According to r2SCAN meta-GGA, CaSrO4 (space group I422) (on the lattice of BaSrO4) has a calculated bandgap energy of 2.8 eV.

At the GGA-PBEsol level, GeCSi6 (space group Cm) (-3.6% biaxial strain in the (100) plane, other dimensions held) shows a calculated bandgap energy of 0.0 eV.

According to GGA-PBE, IrRu (space group P-6m2, #187) (-3.6% biaxial strain in the (0001) plane, other dimensions held) has a calculated bandgap energy of 0.0 eV.

According to HSEsol, Sn₂GeSiTe₈ (space group P-42m, #111) has a calculated bandgap energy of 0.0 eV.

According to GGA-PBEsol, InGa4P5 (space group I-4) (on the lattice of InGa4As5) has a calculated bandgap energy of 0.6 eV.

At the HSE06 hybrid DFT level, ZnGe2SnO5 (space group P3m1) shows a calculated bandgap energy of 0.0 eV.

At the DFT-LDA level, InGaAl2N4 (space group Aem2) shows a calculated bandgap energy of 1.7 eV.

When BeSe (adamantine, F-43m) is measured, the band gap is 4.3 eV (300 K). According to GW (G₀W₀@LDA), beryllium selenide (BeSe) (space group P6₃/mmc, #194) has a calculated bandgap energy of 1.0 eV.

According to AM05, NiCo₃Si₈ (space group Pm-3m, #221) (at 8 GPa) has a calculated bandgap energy of 0.0 eV.

At the HSE06@PBE level, SnHfO₄ (space group Cmmm, #65) (+2% uniaxial strain along [100]) shows a calculated bandgap energy of 3.8 eV.

At the GGA-PBEsol level, NiAgIn (space group P3m1) (+1% uniaxial strain along [1-100]) shows a calculated bandgap energy of 0.0 eV.

According to PBE0@PBE, MoW₂O₉ (space group Cmmm, #65) has a calculated bandgap energy of 2.5 eV.

At the DFT-LDA level, Al₃Ga₃P₅As (space group Pmm2, #25) shows a calculated bandgap energy of 1.3 eV.

At the HSE06@PBE level, Ba₂NF (space group P-3m1, #164) (+4.5% biaxial strain in the (0001) plane, other dimensions held) shows a calculated bandgap energy of 2.2 eV.

In the lab, GaAs0.6P0.4 (alloy, F-43m) shows a band gap of 1.91 eV (300 K). According to DFT-LDA, Ga5P2As3 (space group Imm2) has a calculated bandgap energy of 0.8 eV.

At the GW (G₀W₀@PBE) level, Si2N2O (space group Cmc21) shows a calculated bandgap energy of 7.0 eV.